Simulation summary

When LiCdTeI in R3m, no. 160 is calculated with r2SCAN, the theoretical band gap is 1.88 eV.
We ran rev-vdW-DF2 on TaPd5 in Cmmm, no. 65 (+2.4% biaxial strain in (010), no Poisson relaxation) and found that its density of states within about 0.2 eV of the Fermi level is 0.544 states/eV per atom.
We ran rigid-ion Morse (force field) on ordered NiZr0.5Ti0.5O3 in R3, no. 146 and found that its volume is 11.0 Å³ per atom.
When CsK2I3 in P-3m1, no. 164 is calculated with HSE06, the volume is 49.9 Å³ per atom.
When KZrSbO5 in C2/c, no. 15 is calculated with PBEsol, the theoretical band gap is 1.81 eV.
We ran PBEsol on ordered Mg0.8Zn0.2O in Immm, no. 71 and found that its electron effective mass is 0.33 electron masses.
We ran HSE06 on PdCu4Bi in F-43m, no. 216 and found that its formation energy is -0.06 eV per atom.
When 3R-gallium monoselenide (uniaxial [1-100] strain of +2.4%) is calculated with rev-vdW-DF2, the volume is 25.3 Å³ per atom. In the lab, unstrained GaSe (P63/mmc) shows a volume of 24.24 Å³/atom (diffraction).
We ran HISS on lutetium monosilicide in Cmcm, no. 63 (in the HfSi lattice) and found that its lowest optical phonon at the zone centre (negative if imaginary) is 141.2 cm⁻¹.
When ordered Si0.5Ge0.5 in P63mc, no. 186 is calculated with HSE06, the theoretical smallest direct gap is 1.389 eV.
We ran PBEsol on ordered BaTe0.75Se0.25 in Pm-3m, no. 221 (remark: without LO-TO splitting) and found that its highest zone-center phonon is 113 cm⁻¹.
We ran PBEsol on ZrCo4Sn in F-43m, no. 216 and found that its lowest optical phonon at the zone centre (negative if imaginary) is 95.14 cm⁻¹.
When Ni3PdSi8 in Pm-3m, no. 221 is calculated with r2SCAN, the bulk modulus is 152 GPa.
When VZn2Al in P4/mmm, no. 123 (in the NbZn2Al lattice) is calculated with HSE06, the density of states within about 0.2 eV of the Fermi level is 0.235 states/eV per atom and the mean Fermi velocity is 5.893 10⁵ m/s.
When Na3Ta2BiO9 in P-3m1 is calculated with PBEsol, the lowest optical phonon at the zone centre (negative if imaginary) is -110.0 cm⁻¹, the mean electronic relative permittivity is 5.119, the long-wavelength refractive index (mean over directions) is 2.263 and the birefringence (extraordinary less ordinary index) is -0.006.
When Sr3Ga3Ge2SbO14 in P321, no. 150 (+1.5% isotropic strain within the (0001) plane) is calculated with r2SCAN, the energy relative to the unstrained cell is 3.146 meV/atom and the mean in-plane stress, positive in tension is 2.419 GPa.
When Hf4GeC2P in P-6m2, no. 187 is calculated with PET-OMAD-S (machine-learned potential), the shear modulus (Hill average) is 103.1 GPa, the Young's modulus (Hill average) is 255.5 GPa, the elastic constant C11 is 270.7 GPa, the elastic constant C12 is 95.12 GPa, the elastic constant C13 is 112.2 GPa and the elastic constant C33 is 291.8 GPa.
When Cd5S3Te2 in I-4m2 is calculated with PET-MAD-S 1.6 (machine-learned potential), the bulk modulus is 50 GPa.
When BeZnS2 in P-4m2, no. 115 is calculated with LDA, the electron effective mass is 0.38 electron masses.
We ran r²SCAN+D3(BJ)-ATM on LuZn3InO6 in R3m, no. 160 and found that its mean electronic relative permittivity is 4.272 and its long-wavelength refractive index (mean over directions) is 2.067.
We ran r2SCAN on Au3Sn6BiSb2 in C2/m, no. 12 (uniaxial strain ∥ [001]: +1.5%, transverse dimensions constant) and found that its mean distance to the nearest neighbour is 2.897 Å, its shortest distance from Sn to its first shell of neighbours is 2.830 Å and its longest distance from Sn to its first shell of neighbours is 3.167 Å.
When YSc5WO12 in P1, no. 1 (+2% isotropic strain within the (001) plane) is calculated with r2SCAN, the theoretical band gap is 3.58 eV.
When AgZrRuRh in F-43m, no. 216 (in the MgZrRuRh lattice) is calculated with HSE06, the theoretical band gap is 0.00 eV.
We ran MACE-MPA-0 (machine-learned potential) on LaRuBiO6 in P312 (remark: without LO-TO splitting) and found that its highest zone-center phonon is 608 cm⁻¹.